1. Li3Ga2C3 [P-3m1]: r2SCAN+rVV10 density 3.26 g/cm³, cohesive energy 4.41 eV/atom, states at Fermi level 0.224 per eV per atom
2. Ca4Zr4N7 [R3m]: r2SCAN density 4.84 g/cm³, cohesive energy 5.91 eV/atom, states at Fermi level 0.218 per eV per atom
3. double perovskite Ca2MnWO6, ion: H, by: interstitial, directions: 3: a search for hops corrected in HSE06 (with a learned potential, which alone relaxed some or all structures) migration barrier for interstitial H in all three directions, by HSE06 0.60 eV
4. Sc5Zr2Ta3Os10 [R3m], (11-26) surface: r2SCAN surface energy 2.99 J/m²
5. Y5Hf3N8 [R-3m]: r2SCAN+rVV10 net magnetic moment 0.00 μB per atom
6. Y3BiO6 [Ia-3]: HSE06 formation energy -3.04 eV per atom
7. SrBePF [P4/nmm]: HSE06 calculated band gap 2.01 eV
8. Hf9Si8N16 [P31m]: r2SCAN net magnetic moment 0.00 μB per atom
9. Cu2ZrI6 [Pc]: r2SCAN+D4 net magnetic moment 0.00 μB per atom
10. Lu3AsSe3 [I4_132]: r2SCAN density 7.67 g/cm³, energy above competing phases 6 meV/atom, cohesive energy 5.32 eV/atom
11. RbLa3Hf4Sb2Te2O24 [P-3]: HSE06 calculated band gap 4.96 eV
12. CuIn3P2S2 [P-4m2]: r2SCAN density 4.73 g/cm³, energy above competing phases 15 meV/atom, cohesive energy 3.47 eV/atom
13. copper(I) perrhenate [Cmcm]: r2SCAN+U density 6.20 g/cm³, energy above competing phases 10 meV/atom [measured: CuReO4 (phase not stated): density 5.7 g/cm³]
14. Li3In17N18 [Pm]: HSE06 calculated band gap 0.80 eV
15. calcium orthovanadate [R-3c]: r2SCAN bulk modulus 92 GPa [measured: Ca3V2O8 (trigonal whitlockite-related, R3c): bulk modulus 69 GPa (296 K, high-pressure synchrotron powder XRD)]
16. barium disilicate [Pnma]: an estimate of Ce³⁺'s light (r2SCAN+U ΔSCF and a learned potential's force constants) estimated Stokes shift of Ce³⁺ 0.23 eV, estimated width of each of Ce³⁺'s two emission bands at 300 K 192 meV
17. Tc3Si [C2/m], (10-4) facet, slab: large: r2SCAN adsorption energy of N by r2SCAN -1.91 eV, adsorption energy of O by r2SCAN -1.51 eV, adsorption energy of N less that of O by r2SCAN -0.40 eV
18. Li2CaMg2GeTe2 [R-3m], point defect V_Te^{0}: r2SCAN+rVV10 change of the net moment by a vacancy 0.00 μB
19. Sn2O3 [R-3]: r2SCAN+rVV10 density 5.64 g/cm³, energy above competing phases 85 meV/atom, cohesive energy 4.77 eV/atom
20. Sc6Zr2WC8 [C2/m]: r2SCAN net magnetic moment 0.00 μB per atom
21. BaZr2Ir4Al2 [P4/nmm]: r2SCAN net magnetic moment 0.00 μB per atom
22. KMg3Pd(AsO4)3 [C2/c], point defect N_O: the study of a defect (r2SCAN, against HSE06's band edges, with one trapped carrier's self-interaction removed) peak energy of the acceptor's emission 1.24 eV, defect's formation energy in mid-gap, under the growth that favours it 3.64 eV
23. Hf3ReOsHg2 [Cmcm]: r2SCAN net magnetic moment 0.00 μB per atom
24. CaTh4N4 [I4/m]: r2SCAN formation energy -1.40 eV per atom